Calculated properties

r²SCAN gives Ba2Sb2O5 (P21/c, monoclinic) ((001)-plane biaxial strain: +2%) a total energy per atom referenced to zero strain of 5.940 meV atom⁻¹ and an average in-plane stress (tensile positive) of 2.745 GPa.
In experiments on Ca (Fm-3m) at ambient pressure, the volume is 43.34 Å³/atom (diffraction). PBE predicts that fcc Ca (Fm-3m) (at 2 GPa) has a volume of 38.3 Å³/atom.
PBEsol predicts that TiCrCN (P4/mmm, tetragonal) (-2% strain applied along the [100] axis) (remark: not the ground state) has a calculated band gap Eg of 0.00 eV.
SevenNet-l3i5 (machine-learned potential) predicts that Ni2Fe (I4/mmm, tetragonal) has an elastic constant C44 of 115.6 GPa.
LDA predicts that InPd2Sr2 (C2/c, monoclinic) has a DOS near EF (about ±0.2 eV) of 0.434 states/eV per atom.
PBE+D3(BJ) gives ReHfS3Se (P3m1, trigonal) a volume of 19.9 Å³/atom.
PBEsol predicts that TiZrBa2O6 (P4/mmm, tetragonal) (pressurized to 12 GPa) has a dilatation ΔV/V of -6.018 %.
PBEsol predicts that MoCrTa2P4 (P3m1, trigonal) has a volume of 14.3 Å³/atom.
PBE gives Pb4SSe3 (Pmm2, orthorhombic) (remark: doubtful) a me* of 0.15 mₑ.
PET-MAD-S 1.6+D3(BJ) (machine-learned potential) predicts that Ga3InSe4 (P3m1, trigonal) has an E_form of -0.67 eV per atom.
PBEsol gives AlLiO2 (C2/m, monoclinic) (in the LiCrO2 lattice) an average nearest-neighbor distance ⟨dNN⟩ of 1.967 Å and an average Al-site bond length (6 nearest neighbors) of 1.938 Å.
WC predicts that In3Te2S (P-3m1, trigonal) ((0001)-plane biaxial strain: -0.75%) has a calculated band gap Eg of 0.00 eV.
PBE predicts that CuInSe2 (Pmn21) (+1% biaxial strain in the (010) plane) has a total energy per atom referenced to zero strain of 1.329 meV atom⁻¹ and an average in-plane stress (tensile positive) of 0.880 GPa.
rev-vdW-DF2 predicts that WSeS (P-6m2, hexagonal) has an E_form of -0.76 eV per atom.
PBEsol gives HfTiIr2Si4 (Pm) (+1% biaxial strain in the (001) plane) a first-shell Si bond distance (max.) of 2.792 Å and an out-of-plane strain ε⊥ for the (001) orientation of -1.175 %.
PBEsol predicts that AlInYN3 (Imm2, orthorhombic) has a directionally averaged hole effective mass (harmonic mean) of 0.460 mₑ.